[r2SCAN+rVV10] BiTcO₅ (P1̄, triclinic): formation energy per atom = -1.47 eV/atom
[DFT (r2SCAN)] La₂IrI₂ (Amm2, orthorhombic), non-spin-polarized: formation energy per atom = -1.25 eV/atom
[DFT (r2SCAN)] La16TbIr15O48 (P-1): volume per atom = 12.9 Å^3/atom
[DFT (r2SCAN)] (1 1 0)-oriented Cu₂P surface (Fm3̄m, cubic): electron work function = 4.66 eV
[DFT (r2SCAN)] Hf₂In₂N (P3̄m1, trigonal): formation energy per atom = -0.82 eV/atom
[r2SCANh] wolframite InTaO₄: magnetization M = 0.00 Bohr magnetons per atom
[HSE06 with spin-orbit coupling] CsSn₂Br₅ (I4/mcm, tetragonal): calculated band gap = 3.02 eV; vs measured: band gap = 3.3 eV (powder, diffuse reflectance)
[hybrid DFT (HSE06)] GaAl3O6 (Cm): calculated band gap = 5.73 eV; vs measured: GaAl3O6 (alloy, R-3c): band gap = 7.88 eV (film, XPS energy-loss onset)
[the study of doping limits (r2SCAN, against HSE06's band edges)] Mg3Ga8Al2Sn3P16 (P23): p-type doping limit above the VBM = 0.88 eV, n-type doping limit below the conduction band minimum = 0.86 eV, doping limit (lesser of n-type and p-type) = 0.86 eV
[HSEsol] La₂ZnNiO₆ (P2₁/c, monoclinic): volume per atom = 11.1 Å^3/atom
[hybrid DFT (HSE06)] Mg₃HgAl₄Se₁₀ (C2, monoclinic): calculated direct band gap = 2.87 eV, calculated band-gap energy (incl. SOC) = 2.79 eV
[DFT-PBEsol] La₂BC (C2/m, monoclinic): volume per atom = 22.6 Å^3/atom
[hybrid DFT (HSE06)] SrBe4O5 (C2): calculated band gap = 6.02 eV
[DFT (r2SCAN)] (112̄0)-oriented AgMg₂InO₄ surface (P3̄m1, trigonal): specific surface energy = 1.30 J m-2
[r2SCAN+rVV10] Ca₈Sb₂Te₅ (Cmcm, orthorhombic): formation energy per atom = -1.63 eV/atom
[DFT (r2SCAN)] Ca₄₆Sc₃Al₁₇ (P1, triclinic): volume per atom = 31.9 Å^3/atom
[DFT (r2SCAN)] Be₄PaN₄ (I4₁/amd, tetragonal): volume per atom = 9.3 Å^3/atom
[the study of doping limits (r2SCAN, against HSE06's band edges)] KSi (P4̄3n, cubic): p-type doping limit above the VBM = -0.07 eV, n-type doping limit below the conduction band minimum = 0.10 eV, doping limit (lesser of n-type and p-type) = -0.07 eV
[r2SCAN+rVV10] K₂Au₂TiTe₄ (I222, orthorhombic): volume per atom = 31.7 Å^3/atom
[DFT (r2SCAN)] Ca2Ni17 (R-3m): mass density = 7.64 g/cc, E_compound − E_competing phases = 13 meV atom⁻¹, cohesive energy = 4.40 eV/atom, DOS at the Fermi level = 0.93 per eV per atom
[r2SCAN+rVV10] Mo₇Tc₂Sn (Cmcm, orthorhombic), non-spin-polarized: mass density = 10.15 g/cc, cohesive energy = 5.86 eV/atom, DOS at the Fermi level = 0.608 per eV per atom
[DFT (r2SCAN)] GaAlP₂ (I4̄2d, tetragonal): volume per atom = 20.4 Å^3/atom
[hybrid DFT (HSE06)] Ba3Pb2(BO3)3Br (C2221): calculated band gap = 4.21 eV
[hybrid DFT (HSE06)] Sr₂TeF₂ (I4/mmm, tetragonal): calculated band gap = 3.12 eV